DFT results

r2SCAN run on rhombohedral CaIn2SnO6 [R3] finished: average Bader volume of Ca = 11.6 Å3, average Bader volume of In = 12.2 Å3, average Bader volume of Sn = 10.4 Å3, average Bader volume of O = 14.0 Å3
HSE06 run on monoclinic Bi2O3 finished: computed bandgap energy = 3.37 eV [experiment: band gap = 2.8 eV (approximate)]
r2SCAN run on rhombohedral KLi2NpBr6 [R3], recoil-free γ-ray resonance absorption by neptunium-237 finished: Np Mössbauer isomer shift with respect to NpAl2 = 29 mm/s
r2SCAN run on Zr2TiPd4Sb4 [I-42m] finished: m*_DOS (electrons) = 0.91 m0, Nc at 300 K = 2.2e+19 cm^-3, energy offset of the second conduction band from the first = 0.01 eV, valence-band hole effective mass = 0.62 m0, DOS effective mass m*_DOS (holes) = 1.9 m0, VB effective density of states at 300 K = 6.5e+19 cm^-3
r2SCAN run on tetragonal VRh5Al4 [P4/mmm] finished: volume dependence of the magnetic moment, ∂ln m/∂ln V = 3.04, bulk modulus −V(∂P/∂V) = 212 GPa
r2SCAN run on orthorhombic CoPt2Zn [Pmmm] finished: average net Bader charge per Co atom = 0.63 e, average net Bader charge per Pt atom = -0.64 e, average net Bader charge per Zn atom = 0.64 e
r2SCAN run on trigonal BaTiO3 [P-3m1] finished: volume per atom = 13.3 Å³/atom [experiment: BaTiO3 (R3m): volume = 12.83 Å³/atom (diffraction)]
r2SCAN run on cubic CaPd4Si12 [Im-3] finished: volume-normalised absorption cross-section of a small spherical particle in water over 400–700 nm = 13 μm²/μm³, volume-normalised absorption cross-section of a small spherical particle in water over 700–1350 nm = 5.0 μm²/μm³
r2SCAN run on hexagonal Zr5ZnSn3 [P63/mcm] finished: average interband ε₂ between 800 and 2500 nm = 25
r2SCAN run on orthorhombic Rb2PdAuO4 [Amm2] finished: computed bandgap energy = 0.15 eV
r2SCAN run on orthorhombic HfCo5P2 [Immm] finished: average Bader volume of Hf = 12.9 Å3, average Bader volume of Co = 10.8 Å3, average Bader volume of P = 13.0 Å3
r2SCAN run on tetragonal CaRu2SiP [I4mm] finished: real dielectric function ε1(633 nm) = 7.5, ε2 at 633 nm = 17
r2SCAN+U run on tetragonal KBaUO4 [I4mm] finished: U spin moment magnitude (with SOC) = 0.81 μ_B
r2SCAN run on tetragonal Ba2AgAu2 [P4/mbm] finished: Ba 5p electron count per atom (filled states) = 6.0, barycentre of the filled part of the Ba 5p band referenced to the Fermi energy = -14.24 eV, Ag 4d electron count per atom (filled states) = 9.9, barycentre of the filled part of the Ag 4d band referenced to the Fermi energy = -4.50 eV, Au 5d electron count per atom (filled states) = 9.8, barycentre of the filled part of the Au 5d band referenced to the Fermi energy = -4.72 eV
r2SCAN run on Ta4CoP [I422] finished: average Bader volume of Ta = 15.5 Å3, average Bader volume of Co = 13.7 Å3, average Bader volume of P = 16.4 Å3
r2SCAN+rVV10 run on KLiSeCl6 [P312] finished: effective mass of electrons = 2.70 m0
r2SCAN+rVV10 run on trigonal TlMgNpBr6 [P-31c] finished: μ_Np = 3.76 μ_B
r2SCAN run on tetragonal SrAu2Sn2 [I4/mmm] finished: unscreened intraband plasma energy = 5.71 eV, lowest principal unscreened plasma frequency = 5.52 eV, energy of the lowest-lying plasmon = 11.74 eV, solar-weighted absorptance of an optically thick sample = 39 %, luminous transmittance of a 10 nm thick film = 20 %, spectral width of the hyperbolic regime = 0.00 eV
r2SCAN run on orthorhombic Zr2Ti [Cmcm] finished: Zr-4d N(EF) per eV per Zr atom = 0.54, Ti-3d N(EF) per eV per Ti atom = 0.76
r2SCAN run on monoclinic Ca8AgSn2 [C2/m] finished: ε2^inter(0.5 eV) = 34, ε2^inter(0.75 eV) = 30, ε2^inter(1 eV) = 27, ε2^inter(1.25 eV) = 22, ε2^inter(1.5 eV) = 15, ε2^inter(2 eV) = 13
r2SCAN run on monoclinic Mn2Pd8Te [C2/m] finished: product of resistivity and electron mean free path along the least favourable axis = 23.1 ×10⁻¹⁶ Ω m²
r2SCAN+rVV10 run on monoclinic NbNi2S3 [P21/m] finished: D(EF) = 0.52 per eV per atom
HSE06 run on Ag4TeO5 [C2/c] finished: computed direct band gap = 1.00 eV, computed band gap with SOC = 0.99 eV, computed SOC-corrected minimum direct gap = 0.99 eV
r2SCAN run on tetragonal Zr2Be2Al [P4/mbm] finished: unscreened intraband plasma energy = 3.35 eV, energy of the lowest-lying plasmon = 16.62 eV, solar-weighted absorptance of an optically thick sample = 43 %, luminous transmittance of a 10 nm thick film = 21 %, spectral width of the hyperbolic regime = 0.00 eV, average interband ε₂ between 800 and 2500 nm = 31
r2SCAN run on triclinic RbPtF6 [P-1] finished: closest Pt–F contact distance = 1.88 angstrom, closest Rb–F contact distance = 2.90 angstrom
r2SCAN+U run on Ni2(SO4)3 [R-3] finished: modulus of rigidity (G) = 36.7 GPa, Young's modulus E = 85.0 GPa, transverse contraction ratio = 0.16, D_calc = 3.23 g/cc, bulk modulus −V(∂P/∂V) = 41.1 GPa, A^U = 0.22
r2SCAN+U run on orthorhombic Fe2TiO5 [Cmc21] finished: Vzz at the Ti nucleus = 2.35 ×10²¹ V/m², quadrupole asymmetry parameter for titanium = 0.10, Ti quadrupolar coupling constant CQ (absolute value) = 14.0 MHz, position of the highest-frequency peak in the titanium NQR spectrum = 3.00 MHz
r2SCAN run on rhombohedral BaZnAl2 [R-3m] finished: ε2^inter(0.5 eV) = 23, ε2^inter(0.75 eV) = 22, ε2^inter(1 eV) = 19, ε2^inter(1.25 eV) = 18, ε2^inter(1.5 eV) = 18, ε2^inter(2 eV) = 21
r2SCAN run on trigonal K3Na(SO3)2 [P-3m1] finished: m*_DOS (electrons) = 2.8 m0, Nc at 300 K = 1.2e+20 cm^-3, energy offset of the second conduction band from the first = 0.60 eV, valence-band hole effective mass = 12 m0, DOS effective mass m*_DOS (holes) = 9.8 m0, VB effective density of states at 300 K = 7.7e+20 cm^-3
r2SCAN run on monoclinic La2Zn2Al [C2/m] finished: C44 = 40.7 GPa, C55 = 8.3 GPa, C66 = 24.6 GPa, C15 = -5.9 GPa, C25 = 0.8 GPa, C35 = -1.0 GPa
r2SCAN run on LaAg10Al2 [Fmmm] finished: computed bandgap energy = 0.00 eV
r2SCAN+rVV10 run on monoclinic Ba8GeN2 [C2/m] finished: average net Bader charge per Ba atom = 0.80 e, average net Bader charge per Ge atom = -2.13 e, average net Bader charge per N atom = -1.87 e